Calculated properties

r2SCAN+rVV10 run on orthorhombic Cs2AgVS4 (Fddd) finished: frequency of the highest optical mode at q = 0 neglecting LO–TO splitting = 478 cm-1, Raman shift of the most intense peak = 403 cm-1, Raman efficiency of the most intense line above 50 cm⁻¹ = 677.6 10⁻⁹ per cm and steradian, combined scattering efficiency of all Raman peaks above 50 cm⁻¹ (longitudinal optical phonons omitted) = 2058.0 10⁻⁹ per cm and steradian, fraction of the total integrated Raman intensity in the strongest peak = 33 %
r2SCAN+rVV10 run on RbHI2 (I4/mcm) finished: frequency of the highest optical mode at q = 0 neglecting LO–TO splitting = 774 cm-1, phonon frequency ω of the strongest Raman-active mode with 120 < ω < 400 cm⁻¹ = 147 cm-1, Raman efficiency of the most intense line between 120 and 400 cm⁻¹ = 202.6 10⁻⁹ per cm and steradian, total Raman scattering efficiency in the 120–400 cm⁻¹ range (excluding LO modes) = 315.5 10⁻⁹ per cm and steradian, area of the most intense Raman band in the 120–400 cm⁻¹ range as a percentage of the full-spectrum area = 31 %
DFT (r2SCAN) run on tetragonal LaNbO4 (I4_1/a) finished: frequency of the highest optical mode at q = 0 neglecting LO–TO splitting = 807 cm-1, Raman efficiency of the most intense line between 120 and 400 cm⁻¹ = 257.6 10⁻⁹ per cm and steradian, total Raman scattering efficiency in the 120–400 cm⁻¹ range (excluding LO modes) = 739.0 10⁻⁹ per cm and steradian, area of the most intense Raman band in the 120–400 cm⁻¹ range as a percentage of the full-spectrum area = 21 % [measured: LaNbO4 (monoclinic fergusonite, C2/c): highest zone-centre phonon = 803.4 cm⁻¹ (powder, 300 K, Raman spectroscopy)]
DFT (r2SCAN) run on orthorhombic TiMoB4 (Pmmm) finished: frequency of the highest optical mode at q = 0 neglecting LO–TO splitting = 888 cm-1, lowest optic-mode frequency ω_opt,min = 221 cm-1, rms vibrational wavenumber = 539 cm-1
DFT (r2SCAN) run on tetragonal Rb2SrTa2O7 (I4/mmm) finished: frequency of the highest optical mode at q = 0 neglecting LO–TO splitting = 799 cm-1, frequency ω of the phonon with the highest infrared intensity = 138 cm-1, IR intensity ratio I_max/ΣI = 43 %, integrated molar absorption coefficient of the strongest IR line = 6232 km/mol per formula unit, total integrated infrared absorption intensity per unit volume = 79.48 km/mol per Å³
r2SCAN+rVV10 run on monoclinic KGeIF2 (P2_1/m) finished: frequency of the highest optical mode at q = 0 neglecting LO–TO splitting = 551 cm-1, phonon frequency ω of the strongest Raman-active mode with 120 < ω < 400 cm⁻¹ = 181 cm-1, Raman efficiency of the most intense line between 120 and 400 cm⁻¹ = 79.4 10⁻⁹ per cm and steradian, total Raman scattering efficiency in the 120–400 cm⁻¹ range (excluding LO modes) = 105.2 10⁻⁹ per cm and steradian, area of the most intense Raman band in the 120–400 cm⁻¹ range as a percentage of the full-spectrum area = 3 %
r2SCAN+D4 run on rhombohedral HgBr2 (R-3m) finished: frequency of the highest optical mode at q = 0 neglecting LO–TO splitting = 257 cm-1, Raman shift of the most intense peak = 195 cm-1, Raman efficiency of the most intense line above 50 cm⁻¹ = 1968.6 10⁻⁹ per cm and steradian, combined scattering efficiency of all Raman peaks above 50 cm⁻¹ (longitudinal optical phonons omitted) = 2796.9 10⁻⁹ per cm and steradian, integrated intensity of the strongest Raman peak relative to the total above 50 cm⁻¹ (LO modes excluded) = 70 %
r2SCAN+rVV10 run on rhombohedral Li2CoScO4 (R-3m) finished: frequency of the highest optical mode at q = 0 neglecting LO–TO splitting = 668 cm-1, frequency ω of the phonon with the highest infrared intensity = 375 cm-1, IR intensity ratio I_max/ΣI = 45 %, integrated molar absorption coefficient of the strongest IR line = 2675 km/mol per formula unit, total integrated infrared absorption intensity per unit volume = 82.60 km/mol per Å³
DFT (r2SCAN) run on cubic Li2PdGe (Fm-3m) finished: frequency of the highest optical mode at q = 0 neglecting LO–TO splitting = 428 cm-1, lowest optic-mode frequency ω_opt,min = 98 cm-1, rms vibrational wavenumber = 298 cm-1
r2SCAN+rVV10 run on Tl2SnF6 (P-3m1) finished: frequency of the highest optical mode at q = 0 neglecting LO–TO splitting = 558 cm-1, phonon frequency ω of the strongest Raman-active mode with 120 < ω < 400 cm⁻¹ = 214 cm-1, Raman efficiency of the most intense line between 120 and 400 cm⁻¹ = 24.6 10⁻⁹ per cm and steradian, total Raman scattering efficiency in the 120–400 cm⁻¹ range (excluding LO modes) = 27.0 10⁻⁹ per cm and steradian, integrated intensity of the strongest Raman peak between 120 and 400 cm⁻¹ relative to the total above 50 cm⁻¹ (LO modes excluded) = 12 %
DFT (r2SCAN) run on monoclinic La3B2N3 (P2/m) finished: frequency of the highest optical mode at q = 0 neglecting LO–TO splitting = 1192 cm-1, lowest optic-mode frequency ω_opt,min = 82 cm-1, rms vibrational wavenumber = 508 cm-1
DFT (r2SCAN) run on BaCO3 (R3m) finished: frequency of the highest optical mode at q = 0 neglecting LO–TO splitting = 1412 cm-1, phonon frequency ω of the strongest Raman-active mode with 120 < ω < 400 cm⁻¹ = 199 cm-1, Raman efficiency of the most intense line between 120 and 400 cm⁻¹ = 81.3 10⁻⁹ per cm and steradian, total Raman scattering efficiency in the 120–400 cm⁻¹ range (excluding LO modes) = 111.0 10⁻⁹ per cm and steradian, area of the most intense Raman band in the 120–400 cm⁻¹ range as a percentage of the full-spectrum area = 51 % [measured: BaCO3 (Pnma): highest zone-centre phonon = 1520 cm⁻¹ (unpolarised Raman)]
DFT (r2SCAN) run on orthorhombic Ca2WO2N2 (Imma) finished: frequency of the highest optical mode at q = 0 neglecting LO–TO splitting = 965 cm-1, phonon frequency ω of the strongest Raman-active mode with 700 < ω < 1400 cm⁻¹ = 965 cm-1, Raman efficiency of the most intense line between 700 and 1400 cm⁻¹ = 279.2 10⁻⁹ per cm and steradian, total Raman scattering efficiency in the 700–1400 cm⁻¹ range (excluding LO modes) = 350.1 10⁻⁹ per cm and steradian, area of the most intense Raman band in the 700–1400 cm⁻¹ range as a percentage of the full-spectrum area = 25 %
DFT (r2SCAN) run on rhombohedral Na3CoH6 (R-3) finished: frequency of the highest optical mode at q = 0 neglecting LO–TO splitting = 1972 cm-1, frequency ω of the phonon with the highest infrared intensity = 1757 cm-1, IR intensity ratio I_max/ΣI = 60 %, integrated molar absorption coefficient of the strongest IR line = 4788 km/mol per formula unit, total integrated infrared absorption intensity per unit volume = 81.82 km/mol per Å³
DFT (r2SCAN) run on tetragonal Li5SrPt (P4/mmm) finished: frequency of the highest optical mode at q = 0 neglecting LO–TO splitting = 404 cm-1, lowest optic-mode frequency ω_opt,min = 32 cm-1, frequency ω for in-phase motion of strontium and its periodic copies = 49 cm-1
DFT (r2SCAN) run on hexagonal NaTl6 (P-6m2) finished: frequency of the highest optical mode at q = 0 neglecting LO–TO splitting = 113 cm-1, lowest optic-mode frequency ω_opt,min = 13 cm-1, frequency ω for in-phase motion of sodium and its periodic copies = 84 cm-1
DFT (r2SCAN) run on epsilon-TiH2 (I4/mmm) finished: frequency of the highest optical mode at q = 0 neglecting LO–TO splitting = 1411 cm-1, lowest optic-mode frequency ω_opt,min = 1086 cm-1, vibrational frequency of H with all other atoms fixed = 1226 cm-1
r2SCAN+rVV10 run on orthorhombic ZrPO3N (Ima2) finished: frequency of the highest optical mode at q = 0 neglecting LO–TO splitting = 1132 cm-1, phonon frequency ω of the strongest Raman-active mode with 120 < ω < 400 cm⁻¹ = 336 cm-1, Raman efficiency of the most intense line between 120 and 400 cm⁻¹ = 60.2 10⁻⁹ per cm and steradian, total Raman scattering efficiency in the 120–400 cm⁻¹ range (excluding LO modes) = 218.2 10⁻⁹ per cm and steradian, area of the most intense Raman band in the 120–400 cm⁻¹ range as a percentage of the full-spectrum area = 9 %
r2SCAN+rVV10 run on monoclinic GeBrF (P2_1/c) finished: frequency of the highest optical mode at q = 0 neglecting LO–TO splitting = 441 cm-1, phonon frequency ω of the strongest Raman-active mode with 120 < ω < 400 cm⁻¹ = 202 cm-1, Raman efficiency of the most intense line between 120 and 400 cm⁻¹ = 1107.2 10⁻⁹ per cm and steradian, total Raman scattering efficiency in the 120–400 cm⁻¹ range (excluding LO modes) = 1624.6 10⁻⁹ per cm and steradian, area of the most intense Raman band in the 120–400 cm⁻¹ range as a percentage of the full-spectrum area = 42 %
DFT (r2SCAN) run on Ti2NiH2 (I4/mmm) finished: frequency of the highest optical mode at q = 0 neglecting LO–TO splitting = 1320 cm-1, lowest optic-mode frequency ω_opt,min = 173 cm-1, frequency ω for in-phase motion of hydrogen and its periodic copies = 1234 cm-1
DFT (r2SCAN) run on SrRhSi3 (I4mm) finished: frequency of the highest optical mode at q = 0 neglecting LO–TO splitting = 339 cm-1, lowest optic-mode frequency ω_opt,min = 143 cm-1, frequency ω for in-phase motion of strontium and its periodic copies = 139 cm-1
DFT (r2SCAN) run on monoclinic K3WO3(PO4) (C2/m) finished: frequency of the highest optical mode at q = 0 neglecting LO–TO splitting = 1147 cm-1, phonon frequency ω of the strongest Raman-active mode with 120 < ω < 400 cm⁻¹ = 363 cm-1, Raman efficiency of the most intense line between 120 and 400 cm⁻¹ = 21.6 10⁻⁹ per cm and steradian, total Raman scattering efficiency in the 120–400 cm⁻¹ range (excluding LO modes) = 101.1 10⁻⁹ per cm and steradian, area of the most intense Raman band in the 120–400 cm⁻¹ range as a percentage of the full-spectrum area = 7 %
DFT (r2SCAN) run on orthorhombic K2Li2SiSe4 (C222) finished: frequency of the highest optical mode at q = 0 neglecting LO–TO splitting = 463 cm-1, Raman shift of the most intense peak = 216 cm-1, Raman efficiency of the most intense line above 50 cm⁻¹ = 487.7 10⁻⁹ per cm and steradian, combined scattering efficiency of all Raman peaks above 50 cm⁻¹ (longitudinal optical phonons omitted) = 963.0 10⁻⁹ per cm and steradian, integrated intensity of the strongest Raman peak relative to the total above 50 cm⁻¹ (LO modes excluded) = 51 %
DFT (r2SCAN) run on tetragonal BaMoO4 finished: frequency of the highest optical mode at q = 0 neglecting LO–TO splitting = 908 cm-1, phonon frequency ω of the strongest Raman-active mode with 120 < ω < 400 cm⁻¹ = 321 cm-1, Raman efficiency of the most intense line between 120 and 400 cm⁻¹ = 148.1 10⁻⁹ per cm and steradian, total Raman scattering efficiency in the 120–400 cm⁻¹ range (excluding LO modes) = 364.1 10⁻⁹ per cm and steradian, area of the most intense Raman band in the 120–400 cm⁻¹ range as a percentage of the full-spectrum area = 19 % [measured: highest zone-centre phonon = 892 cm⁻¹ (spontaneous Raman)]
DFT (r2SCAN) run on rhombohedral LaIrS6 (R-3) finished: frequency of the highest optical mode at q = 0 neglecting LO–TO splitting = 481 cm-1, Raman shift of the most intense peak = 365 cm-1, Raman efficiency of the most intense line above 50 cm⁻¹ = 1193.7 10⁻⁹ per cm and steradian, combined scattering efficiency of all Raman peaks above 50 cm⁻¹ (longitudinal optical phonons omitted) = 4750.3 10⁻⁹ per cm and steradian, integrated intensity of the strongest Raman peak relative to the total above 50 cm⁻¹ (LO modes excluded) = 25 %
DFT (r2SCAN) run on orthorhombic TiTaH4 (Pmmn) finished: frequency of the highest optical mode at q = 0 neglecting LO–TO splitting = 1434 cm-1, lowest optic-mode frequency ω_opt,min = 94 cm-1, frequency ω for in-phase motion of hydrogen and its periodic copies = 1266 cm-1
DFT (r2SCAN) run on TaVH3 (P4/nmm) finished: frequency of the highest optical mode at q = 0 neglecting LO–TO splitting = 1478 cm-1, lowest optic-mode frequency ω_opt,min = 80 cm-1, frequency ω for in-phase motion of hydrogen and its periodic copies = 1316 cm-1
r2SCAN+rVV10 run on monoclinic CaMgBr4 (P2/m) finished: frequency of the highest optical mode at q = 0 neglecting LO–TO splitting = 278 cm-1, phonon frequency ω of the strongest Raman-active mode with 120 < ω < 400 cm⁻¹ = 143 cm-1, Raman efficiency of the most intense line between 120 and 400 cm⁻¹ = 132.3 10⁻⁹ per cm and steradian, total Raman scattering efficiency in the 120–400 cm⁻¹ range (excluding LO modes) = 165.6 10⁻⁹ per cm and steradian, area of the most intense Raman band in the 120–400 cm⁻¹ range as a percentage of the full-spectrum area = 72 %
DFT (r2SCAN) run on CsNa(N3)2 (R-3m) finished: frequency of the highest optical mode at q = 0 neglecting LO–TO splitting = 2232 cm-1, phonon frequency ω of the strongest Raman-active mode with 120 < ω < 400 cm⁻¹ = 167 cm-1, Raman efficiency of the most intense line between 120 and 400 cm⁻¹ = 8.6 10⁻⁹ per cm and steradian, total Raman scattering efficiency in the 120–400 cm⁻¹ range (excluding LO modes) = 8.6 10⁻⁹ per cm and steradian, area of the most intense Raman band in the 120–400 cm⁻¹ range as a percentage of the full-spectrum area = 1 %
DFT (r2SCAN) run on orthorhombic Li2BaSi (Pmmn) finished: frequency of the highest optical mode at q = 0 neglecting LO–TO splitting = 404 cm-1, lowest optic-mode frequency ω_opt,min = 55 cm-1, rms vibrational wavenumber = 244 cm-1
DFT (r2SCAN) run on tetragonal ScRu2Si2 (P4/nmm) finished: frequency of the highest optical mode at q = 0 neglecting LO–TO splitting = 457 cm-1, lowest optic-mode frequency ω_opt,min = -133 cm-1
DFT (r2SCAN) run on orthorhombic KAlBr4 (Pnna) finished: frequency of the highest optical mode at q = 0 neglecting LO–TO splitting = 419 cm-1, phonon frequency ω of the strongest Raman-active mode with 120 < ω < 400 cm⁻¹ = 207 cm-1, Raman efficiency of the most intense line between 120 and 400 cm⁻¹ = 114.7 10⁻⁹ per cm and steradian, total Raman scattering efficiency in the 120–400 cm⁻¹ range (excluding LO modes) = 135.9 10⁻⁹ per cm and steradian, area of the most intense Raman band in the 120–400 cm⁻¹ range as a percentage of the full-spectrum area = 47 %